Computed values

- NaLi2AgI4 (I-42m), -1.5% uniaxial strain along [110]: DFT (r2SCAN) volume per atom 36.1 Å3/atom
- Hf2GaAs3 (hafnium gallium arsenide) (P-4m2, tetragonal): BEEF-vdW volume per atom 18.9 Å3/atom
- Ag4Ge2S2Te3Se (P1, triclinic): DFT (r2SCAN) volume per atom 27.0 Å3/atom
- In3AlN4 (indium aluminum nitride) (R3m, rhombohedral): DFT (LDA) volume per atom 14.0 Å3/atom
- cinnabar (HgS) (P3221), +2% biaxial strain in the (0001) plane: r²SCAN+D3(BJ) volume per atom 24.8 Å3/atom [observed: unstrained HgS (P3221): volume 23.55 Å³/atom (diffraction)]
- Ba6GeO8 (Fm-3m, cubic): DFT (PBEsol) volume per atom 20.0 Å3/atom
- CdZn4O5 (cadmium zinc oxide) (I-4m2, tetragonal): DFT (PBEsol) volume per atom 12.5 Å3/atom
- MgHgS2 (magnesium mercury sulfide) (R-3m, rhombohedral): DFT (r2SCAN) volume per atom 24.1 Å3/atom
- LiSb3O4Cl2 (Amm2): hybrid DFT (HSE06) volume per atom 16.5 Å3/atom
- In3AlP2As2 (C2, monoclinic): SevenNet-0 (machine-learned potential) volume per atom 26.2 Å3/atom
- CaAg2Ge2 (calcium silver germanide) (I4/mmm, tetragonal), [110] axis strained uniaxially by -1%: OFR2 volume per atom 19.7 Å3/atom [observed: unstrained CaAg2Ge2 (I4/mmm): volume 20.49 Å³/atom (diffraction)]
- GeO2 (Pna21, orthorhombic), [100] axis strained uniaxially by -0.5%: DFT (r2SCAN) volume per atom 15.4 Å3/atom [observed: unstrained GeO2 (P42/mnm): volume 9.22 Å³/atom (diffraction)]
- CuPS (Pmn21, orthorhombic): MACE-MPA-0 (machine-learned potential) volume per atom 16.4 Å3/atom
- Sc-Zr-Rh-Cu compound ScZrRhCu (F-43m, cubic), biaxially strained by +0.75% in the (001) plane: HISS volume per atom 17.3 Å3/atom
- Ba6ZrSe5O3 (Fmm2, orthorhombic): DFT (r2SCAN) volume per atom 30.5 Å3/atom
- SnPS3 (R-3): r²SCAN+rVV10 volume per atom 24.1 Å3/atom [observed: SnPS3 (P21/c): volume 22.66 Å³/atom (diffraction)]
- Mo-Co compound MoCo8 (I4/mmm, tetragonal): PET-OMat-S (machine-learned potential) volume per atom 11.2 Å3/atom
- B2NP (R3m, rhombohedral): DFT (LDA) volume per atom 8.5 Å3/atom
- Ba-Cd-Au-Ag compound BaCdAu2Ag (F222, orthorhombic): vdW-DF-cx volume per atom 24.0 Å3/atom
- Ba2SrO3 (barium strontium oxide) (Cmcm, orthorhombic): DFT (PBEsol) volume per atom 18.7 Å3/atom
- Zr-Zn-Al compound ZrZnAl2 (P4/mmm, tetragonal), external pressure of 1.5 GPa: DFT (r2SCAN) volume per atom 16.5 Å3/atom
- PdSi (Pm-3m): hybrid DFT (HSE06) volume per atom 13.9 Å3/atom [observed: PdSi (Pnma): volume 14.65 Å³/atom (diffraction)]
- Sc-Ru-Al compound Sc2Ru3Al (Cmmm, orthorhombic): DFT (r2SCAN) volume per atom 15.3 Å3/atom
- CaAuAs (P-6m2), +4.5% uniaxial strain along [1-100]: PET-MAD-S 1.6 (machine-learned potential) volume per atom 23.1 Å3/atom